{"formula": "BAl3P4", "sg": "Amm2", "xc": "r²SCAN", "cell volume per atom [A^3/atom]": 18}
{"formula": "C10H4Cl5NO2S", "sg": "P-1", "case": "-1% uniaxial strain along [001]", "xc": "rev-vdW-DF2", "cell volume per atom [A^3/atom]": 15, "measured": "unstrained C10H4Cl5NO2S (P-1): volume 15.86 Å³/atom (294 K, diffraction)"}
{"formula": "Fe5Co3PtNi", "sg": "P4mm", "case": "-1.5% uniaxial strain along [110]", "xc": "MS2", "remark": "doubtful: it relaxed to a cell whose proportions differ from the given one's by over 8%", "cell volume per atom [A^3/atom]": 12}
{"formula": "Pt5NiAg4", "sg": "P4/mmm", "xc": "GGA-PBEsol", "cell volume per atom [A^3/atom]": 15}
{"formula": "Co3Pt", "sg": "I4/mmm", "case": "-4.5% uniaxial strain along [001]", "xc": "MEAM (force field)", "cell volume per atom [A^3/atom]": 12}
{"formula": "CsMg4SbAs2", "sg": "P4/mmm", "xc": "mBEEF", "cell volume per atom [A^3/atom]": 29}
{"formula": "GeSe2", "sg": "Fdd2", "xc": "GGA-PBEsol", "cell volume per atom [A^3/atom]": 29}
{"formula": "Ba2RhPdSn4", "sg": "Amm2", "case": "-1.5% biaxial strain in the (100) plane", "xc": "r²SCAN", "cell volume per atom [A^3/atom]": 27}